First-principles data

* orthorhombic ordered Sn0.75Ge0.25O2 (space group Cmmm), neutral point defect v(O) (site 1 of 3), 24-atom cell, from the pure elements: PBE formation energy 3.7 eV
* orthorhombic lanthanum lutetium oxide (space group Pnma): MACE-MPA-0 (machine-learned potential) formation energy -3.7 eV/atom
* rhombohedral FeMnP2Te6 (space group R3), nanosheet, 1 layer: LDA (remark: doubtful) net magnetic moment 0.2 μB/atom
* pseudobrookite-type magnesium dititanate: SevenNet-l3i5+D3(BJ) (machine-learned potential) volume 11 Å³/atom; vs experimental value: volume 11.37 Å³/atom (diffraction)
* cubic Tl3SbS4 (space group I-43m): PBE lattice constant a 7.887 Å, density 5.843 g/cm³, mean distance to the nearest neighbour 2.694 Å, mean distance from Tl to its 4 nearest neighbours 3.221 Å; vs experimental value: Tl3SbS4 (P1): density 6.45 g/cm³ (X-ray density, X-ray diffraction)
* W2MoS3Se3, sheet: PBE (remark: doubtful) electron affinity 3.5 eV
* CsTlTiF6 (space group P3m1): PBE (remark: doubtful: the cell and its end members may not have kept one structure) energy of mixing from Tl2TiF6 and Cs2TiF6 in the P-3m1 structure -2.403 meV/atom
* trigonal Zn3SSe2 (space group P3m1): PET-OMAD-S (machine-learned potential) volume 21 Å³/atom
* KNi2Se2 (space group I4/mmm), neutral K vacancy, 25-atom cell, from the pure elements: LDA (remark: doubtful: it includes the strain energy of another functional's geometry) formation energy 2.0 eV
* monoclinic NbW2S4Se2 (space group Cm), point defect Cl(S) (site 3 of 4), 12.5% Cl: GFN1-xTB (tight binding) density of states within about 0.4 eV of the Fermi level 0.274 states/eV per atom
* tetragonal CoFe2V (110) (space group P4/mmm), 8.1 Å film: PW91 (remark: doubtful) density of states within about 0.2 eV of the Fermi level 0.974 states/eV per atom, spin polarisation near the Fermi level -54.91 %, largest spin moment on one atom 2.275 μB
* rhombohedral Zn2AsBr (11-20) (space group R3m), 8.1 Å film: LDA mean distance to the nearest neighbour 2.363 Å, distance between the film's outermost nuclei 7.030 Å, shortest distance between two atoms 2.297 Å
* 4H-germanium (0001), 13.4 Å film, hydrogen-capped: PBEsol surface energy relative to the bulk and H2 molecules 0.194 J/m²
* Hf5N5S2 (space group C2/m): SevenNet-l3i5 (machine-learned potential) formation energy -1.6 eV/atom
* tetragonal AlAg2SrSb (100) (space group I4mm), 8.9 Å film: PET-OMat-S (machine-learned potential) surface energy 0.6 J/m2
* NiSb2 (space group Pnnm), (010) surface, 6.3 Å film: PBEsol density of states within about 0.2 eV of the Fermi level 0.886 states/eV per atom
* full-Heusler Pd2LiGe: rev-vdW-DF2 density of states within about 0.4 eV of the Fermi level 0.449 states/eV per atom
* orthorhombic MoTiN (100) (space group Imma), 6.2 Å film: PBEsol work function 3.8 eV
* monoclinic zirconium(IV) oxide (001) (space group P2_1/c), 5.2 Å film: LDA electron affinity 3.8 eV; vs experimental value: ZrO2 (phase not stated): electron affinity 2.07 eV
* TiGeO4 (space group Cmmm), (010) surface, 6.4 Å film: HSE06 computed band gap 3.4 eV
* Cu (space group Fm-3m), (111) surface, 4.2 Å film: PBE+D3 work function 4.7 eV; vs experimental value: work function 4.76 eV ((111) face, photoelectric)
* trigonal PtPdCs4C4 (space group P-3m1): LDA computed widest gap near the Fermi level 1.435 eV, computed gap between filled and empty levels 1.435 eV
* beta-trisilicon tetranitride (0001), 5.8 Å film: optB88-vdW computed band gap 2.3 eV; vs experimental value: bulk Si3N4 (amorphous): band gap 5.0 eV (stoichiometric)
* monoclinic Al2GaInP4 (010) (space group Cm), 9.8 Å film: PET-OMat-S (machine-learned potential) surface energy 0.8 J/m2